r2SCAN run on monoclinic SbTeSe₃ [P2₁/m] finished: formation energy = -0.05 eV/atom
r2SCAN run on rhombohedral K₃TeO₃F₃ [R3], +3% equibiaxial strain in (0001) finished: electron effective mass = 0.76 m_e
GW (G0W0@r²SCAN) run on PbAl2ZrO6 [R32] finished: calculated smallest direct gap = 4.724 eV
PBEsol run on Sc5HfAu4 [P4/mmm] finished: lowest optical phonon at the zone centre (negative if imaginary) = 39.98 cm⁻¹
HSE06 run on cubic SrMgYTaO₆ [F4̄3m], lattice fixed to that of BaMgYTaO₆ finished: calculated band gap = 4.60 eV
PBEsol run on orthorhombic Zr₂Ru₃NiSi₂Ge [Amm2] finished: formation energy = -0.65 eV/atom
r²SCAN+rVV10 run on triclinic PtSe₅SF₂ [P1] finished: density = 5.546 g/cm³, mean distance to the nearest neighbour = 2.175 Å, lattice constant b = 7.040 Å, lattice constant c = 7.614 Å, mean distance from the Pt site to its 2 nearest neighbours = 1.985 Å
r2SCAN run on cubic Cr₆RuPd [Pm3̄] finished: density of states within about 0.2 eV of the Fermi level = 1.114 states/eV per atom
PBEsol run on tetragonal thallium monotelluride [I4/mcm] finished: lowest optical phonon at the zone centre (negative if imaginary) = 21.43 cm⁻¹
r2SCAN run on Cu2HgTiSe2Te2 [C2] finished: formation energy = -0.44 eV/atom
MACE-MPA-0+D3(BJ) (machine-learned potential) run on CdBr2, sheet (remark: without LO-TO splitting) finished: highest zone-center phonon = 175 cm-1
TM run on rhombohedral TiSHCl [R3m] finished: calculated band gap = 1.39 eV
PBEsol run on monoclinic Li₂BaGeSTeSe₂ [Cm] finished: volume = 25.7 Å³/atom
PBEsol run on trigonal LiHf₂Cl₆ [P3̄1m], P = 1 GPa finished: density of states within about 0.2 eV of the Fermi level = 0.748 states/eV per atom
TASK run on antifluorite magnesium methanide, -1.5% equibiaxial strain in (001) finished: hole mass (harmonic mean over directions) = 0.703 m_e
PBEsol run on hexagonal zinc(II) sulfide, -3% equibiaxial strain in (112̄0) finished: electron effective mass = 0.18 m_e [experiment: unstrained ZnS (P63mc): electron mass = 0.28 m_e (experimental value quoted from Madelung's 1992 compilation)]